{"formula": "Al2Sc2B3N7", "sg": "Imm2", "xc": "SevenNet-0 (machine-learned potential)", "ΔE_f [eV/atom]": -1.00}
{"formula": "FeMn3Hf2", "sg": "R-3m", "case": "under biaxial strain of +0.75% in the (10-10) plane", "xc": "PBEsol", "spin polarisation in the vicinity of the Fermi level [%]": 6.84, "max. atomic spin moment m_s [μ_B]": 1.529, "strain energy per atom [meV per atom]": 1.430, "mean in-plane stress σ_∥ (positive = tensile) [GPa]": 2.231}
{"formula": "BiLaRb2Se4", "sg": "P2/m", "case": "at 1 GPa", "xc": "RS-DDH", "calculated energy band gap [eV]": 2.57}
{"formula": "Lu6O3N2", "sg": "C2/m", "case": "under biaxial strain of -1.5% in the (100) plane", "xc": "HSE06", "calculated energy band gap [eV]": 0.00}
{"formula": "Ti3Sc3P2As3Sb", "sg": "Cm", "xc": "HSE06", "calculated energy band gap [eV]": 0.00}
{"formula": "Ga2PdLa", "sg": "Cmcm", "xc": "PBEsol", "ΔE_f [eV/atom]": -0.79}
{"formula": "Hf2VW3", "sg": "P4/mmm", "xc": "MACE-MPA-0 (machine-learned potential)", "polycrystalline shear modulus in the Voigt-Reuss-Hill approximation [GPa]": 48.61, "E_VRH [GPa]": 134.5, "elastic constant C11 [GPa]": 275.5, "elastic constant C12 [GPa]": 134.8, "elastic constant C13 [GPa]": 156.6, "elastic constant C33 [GPa]": 290.5}
{"formula": "Al5B2P2As5", "sg": "R3m", "xc": "r2SCAN", "volume [Å3/atom]": 19.6}
{"formula": "Rb2Ge2Se5", "sg": "P21/c", "xc": "r2SCAN", "volume [Å3/atom]": 35.3}
{"formula": "C4H4N6O5", "sg": "P21/c", "xc": "HSE06+D3", "volume [Å3/atom]": 9.7, "expt.": "volume 9.84 Å³/atom (294 K, diffraction)"}
{"formula": "RuTi6TeSe", "sg": "P-6", "xc": "vdW-DF-cx", "density of states within about 0.2 eV of the Fermi energy [states/eV per atom]": 1.048}
{"formula": "Nb2ReS6", "sg": "Cm", "xc": "HSE06+D3(BJ)", "ΔE_f [eV/atom]": -1.19}